Calculated properties

According to GW (G0W0@PBEsol), KrF₃ (space group P2₁/c) (at 0.5 GPa) has a computed lowest direct bandgap of 6.321 eV.
According to DFT (LDA), TiSeS₄ (space group P2/m) has a computed lowest direct bandgap of 0.543 eV.
At the r2SCANh level, KAuCdS₂ (space group P2/c) shows a computed lowest direct bandgap of 3.392 eV.
At the B1WC level, Ba₂CN₂H₂ (space group P3̄m1) shows a computed lowest direct bandgap of 4.298 eV, a Voigt–Reuss–Hill shear modulus of 11.61 GPa, a modulus of elasticity (Hill average) of 31.91 GPa, an elastic stiffness constant C11 of 66.72 GPa, an elastic stiffness constant C12 of 27.95 GPa and an elastic stiffness constant C13 of 30.03 GPa.
According to LAK, Na₄MgSi₂Se₆ (space group C2) (-3% uniaxial strain along [100], other dimensions held) has a computed lowest direct bandgap of 3.588 eV. Measurements on unstrained Na4MgSi2Se6 (monoclinic, C2) find a band gap of 2.85 eV.
At the DFT-PBEsol level, Ga3AlP2As2 (space group Fmm2) (+1.5% biaxial strain in the (100) plane, other dimensions held) shows a computed lowest direct bandgap of 1.057 eV.
According to N12-SX, C₁₄H₄S₁₂ (space group P1̄) (+2.4% biaxial strain in the (010) plane) has a computed lowest direct bandgap of 2.198 eV.
At the DFT-r2SCAN level, YAlCO (space group R3̄m) shows a computed lowest direct bandgap of 1.430 eV.
According to mBJ, InGa₂Al₃As₆ (space group R3) has a computed lowest direct bandgap of 1.606 eV.
At the SCC-DFTB+LJ (tight binding) level, C₄₀H₂₄S₂ (space group P1̄) shows a computed lowest direct bandgap of 1.063 eV. Measurements on C40H24S2 (P-1) find an optical gap of 1.81 eV (film, UV-vis absorption onset).
At the DFT-HSE06 level, CdCN₂ (space group R3̄m) (-0.8% biaxial strain in the (0001) plane) shows a computed lowest direct bandgap of 3.722 eV, a strain energy per atom of 0.837 meV per atom and an average in-plane stress (tensile positive) of -1.096 GPa.
According to DFT (LDA), Sn₄Ge₄SeSTe₆ (space group Pm) (+2% biaxial strain in the (001) plane) has a computed lowest direct bandgap of 0.338 eV.
According to PBEsol+D3(BJ), ZnGaAlS₄ (space group I4̄) (+2.4% biaxial strain in the (001) plane, other dimensions held) has a computed lowest direct bandgap of 2.606 eV.
At the DD-RSH-CAM level, Kr (space group P6₃/mmc) (at 1.5 GPa) shows a computed lowest direct bandgap of 11.95 eV. As measured, Kr (solid, Fm-3m) at ambient pressure has a band gap of 11.6 eV (single crystal).
At the DD-r2SCANH level, C₅H₅ClIAs (space group P2₁/m) shows a computed lowest direct bandgap of 4.502 eV.
At the SCAN+rVV10 level, SrMgSSe (space group R3m) shows a computed lowest direct bandgap of 3.394 eV.
According to HSE06+D3, CTe₂ (space group Pbcn) (-2.4% biaxial strain in the (001) plane) has a computed lowest direct bandgap of 1.403 eV and a harmonic mean of the directional hole effective masses of 0.427 m_e.
According to DFT-r2SCAN, Ga3Al5PAs7 (space group Pm) (-0.8% uniaxial strain along [001]) has a computed lowest direct bandgap of 1.479 eV.
According to GW (G0W0@r2SCAN), Ge3Si3N8 (space group R3) (-3% uniaxial strain along [0001]) has a computed lowest direct bandgap of 5.193 eV.
According to DFT-HSE06, BaSrHgP₂ (space group Cmc2₁) has a computed lowest direct bandgap of 1.042 eV.
According to r2SCAN0, Ba₃PbW₂O₆F₈ (space group P1) (on the lattice of Ba3CaW2O6F8) has a computed lowest direct bandgap of 5.751 eV.
At the DFT-HSE06 level, CdGaSbS (space group R3m) shows a computed lowest direct bandgap of 0.885 eV.
At the GW (G0W0@r2SCAN) level, RbNaAg2Se2 (space group C2/m) shows a computed lowest direct bandgap of 3.740 eV.
According to revM11, ZnSnSSe (space group P63mc) (-0.5% biaxial strain in the (0001) plane) has a computed lowest direct bandgap of 5.430 eV.
At the HSE06+D3(BJ) level, Sb2Se3 (space group P-3m1) shows a computed lowest direct bandgap of 0.234 eV. Experimentally, Sb2Se3 (orthorhombic, Pnma) has a smallest direct gap of 1.17 eV (298 K).
According to DFT-HSE06, LiIn₃P₂Te₂ (space group P4̄m2) has a computed lowest direct bandgap of 1.501 eV.
According to DFT-HSE06, Zn3Cd2S2Te3 (space group Cm) has a computed lowest direct bandgap of 1.504 eV.
At the DFT-HSE06 level, Pb2CdBr6 (space group P-31m) (-0.5% uniaxial strain along [11-20]) shows a computed lowest direct bandgap of 3.625 eV.
At the WC level, Tl₂LiAgBr₂Cl₂ (space group Pmm2) shows a computed lowest direct bandgap of 2.512 eV.
According to GW (G0W0@PBEsol), C₁₄H₈S₂ (space group P2₁/c) has a computed lowest direct bandgap of 4.324 eV.
According to DFT-HSE06, Sc₂AlGaN₄ (space group Pm) (at 10 GPa) has a computed lowest direct bandgap of 2.913 eV.
According to evGW0@PBEsol, B8P6SbAs (space group Amm2) has a computed lowest direct bandgap of 1.689 eV.